- IrPt2Zn8 [Immm, No. 71]: r2SCAN plasma frequency 5.39 eV, rms Fermi velocity 7.31 ×10⁵ m/s, resistivity times mean free path 13.3 ×10⁻¹⁶ Ω m², lowest plasma frequency 3.69 eV, highest plasma frequency 6.45 eV, resistivity times mean free path along best axis 10.5 ×10⁻¹⁶ Ω m²
- YScS2 [R-3m, No. 166]: r2SCAN volume 19 Å³/atom
- IrPd2Zn8 [Immm, No. 71]: r2SCAN shear modulus 38.0 GPa, Young's modulus 104 GPa, Poisson ratio 0.37, density 9.81 g/cm³, hydrostatic bulk modulus 134 GPa, universal anisotropy index 1.4
- La2RhAg [R3m, No. 160]: r2SCAN states at the Fermi level per eV per atom of its element (La 5d) 0.62, states at the Fermi level per eV per atom of its element (La 4f) 0.055, states at the Fermi level per eV per atom of its element (Rh 4d) 0.090, states at the Fermi level per eV per atom of its element (Ag 4d) 0.017
- NaZn13 [Fm-3c, No. 226]: r2SCAN volume 16 Å³/atom; vs experiment: volume = 16.55 Å³/atom (diffraction)
- CsCrTe2O8 [P-3]: HSE06 computed least direct gap 3.63 eV, computed band gap with spin-orbit coupling 3.46 eV
- KBiVCl6 [P-31c, No. 163]: r2SCAN+U+rVV10 shifted to the HSE06 gap onset of direct absorption at 1 per μm 3.31 eV, computed onset above band gap 0.16 eV, onset of direct absorption at 10 per μm 3.72 eV, direct absorption at 589 nm 0.00 per μm, efficiency of an ideal solar cell 0.5 μm thick by direct absorption 1.9 %
- SrSn2Bi2 [P21/m, No. 11]: r2SCAN+rVV10 field gradient Vzz (Sr) 1.54 ×10²¹ V/m², field gradient's asymmetry (Sr) 0.32, quadrupole coupling size (Sr) 11.3 MHz, highest NQR line (Sr) 1.87 MHz